Computed values

anticotunnite Mg2Si
functional: r²SCAN
V/N: 19 Å3/atom
observed: Mg2Si (Fm-3m): volume = 21.34 Å³/atom (diffraction)

Zr3TiAs4 (P3m1, No. 156)
functional: r²SCAN
V/N: 20 Å3/atom